Simulation summary

compound, space group, system, functional, remark, result, measured
WInO4, C2/m, -, DFT-PBEsol, -, shear modulus (Hill average) 84.83 GPa; Young's modulus (Hill average) 223.9 GPa; highest zone-centre vibration of the computed cell 812.6 cm⁻¹; Poisson's ratio (Hill average) 0.320; longitudinal speed of sound in a polycrystal 6.165 km/s; transverse speed of sound in a polycrystal 3.175 km/s, -
BeCd3SeTe3, Amm2, -, AM05+U, -, volume 29.7 Å³/atom, -
Sr2TiPbO6, Fm-3m, -, DFT (r2SCAN), -, density 6.516 g/cm³; mean distance to the nearest neighbour 2.147 Å; lattice constant a 8.125 Å; mean distance from the Sr site to its 12 nearest neighbours 2.874 Å, -
Ca3Ag2Ga, Cmmm, -, hybrid DFT (HSE06), -, density of states within about 0.2 eV of the Fermi level 0.424 states/eV per atom, -
K3RbGe2As4, Cm, +2% uniaxial deformation along [100], DFT (r2SCAN), -, "energy relative to the unstrained cell 1.210 meV/atom; uniaxial stress, positive in tension 0.609 GPa", -
chalcopyrite AgInTe2, -, "uniaxially strained by +2.25% along [110], zero transverse strain", hybrid DFT (HSE06), -, lowest optical phonon at the zone centre (negative if imaginary) 33.35 cm⁻¹, -
W2Co6Al3Cu, I4mm, -, hybrid DFT (HSE06), -, energy of formation 0.06 eV/atom, -
Rh2CdGa3, Fmmm, -, DFT (r2SCAN), -, density of states within about 0.2 eV of the Fermi level 0.416 states/eV per atom, -
KNaTiF6, P312, +1% biaxial strain parallel to (10-10), DFT (r2SCAN), without LO-TO splitting, top optical phonon 594 cm-1, -
ordered In0.25Ga0.75N, Pm, -, DFT-PBEsol, -, highest zone-centre vibration of the computed cell 686.0 cm⁻¹, -
Ga2AlN2Sb, P3m1, -, SCAN, -, computed band gap 0.00 eV, -
Ga4PAs3, P-43m, -, hybrid DFT (HSE06), -, computed band gap 1.65 eV, "Ga4PAs3 (alloy, F-43m): band gap = 1.72 eV (film, photoluminescence)"
Zr2AuP, Amm2, -, DFT (r2SCAN), -, volume 18.9 Å³/atom, -
YRh2Sn, I4/mmm, [110]–[001] shear strain: +4.5%, HISS, -, computed band gap 0.00 eV, -
TaRh2Al, I4/mmm, -, DFT-PBEsol, -, density of states within about 0.2 eV of the Fermi level 0.464 states/eV per atom; mean Fermi velocity 3.630 10⁵ m/s; shear modulus (Hill average) 82.25 GPa; Young's modulus (Hill average) 221.4 GPa; elastic constant C11 296.9 GPa; elastic constant C12 213.9 GPa, -
V2Se3Te, P-6m2, on the lattice of Mo2Se3Te, r2SCAN+D3(BJ), without LO-TO splitting, top optical phonon 354 cm-1, -
PbCl4, C2/c, external pressure of 1.5 GPa, evGW@r2SCAN, -, computed band gap 4.07 eV, -
Au2AgCuIn2, C2, -, DFT-PBEsol, -, lowest optical phonon at the zone centre (negative if imaginary) 26.32 cm⁻¹, -
Ru2AlP, P4/mmm, -, PET-MAD-S 1.6 (machine-learned potential), -, bulk modulus 216 GPa, -
CaAgBi, F-43m, -, DFT-PBEsol, without LO-TO splitting, top optical phonon 170 cm-1, -
Cd2HgZnSe4, I-4, -, sX-LDA, -, computed band gap 1.12 eV, -
Sc2TiZn6, P6/mmm, -, PBEsol+SOC, -, "density of states within about 0.2 eV of the Fermi level 0.729 states/eV per atom; largest spin moment on one atom 0.413 μB; largest orbital moment on one atom, in size 0.007 μB", -
BaTiF6, R-3m, +1.2% uniaxial deformation along [11-20], HLE17, -, computed smallest direct gap 4.569 eV, -
Rb2K2BeAsP, R3m, -, TM, -, mean electron mass 0.29 m_e, -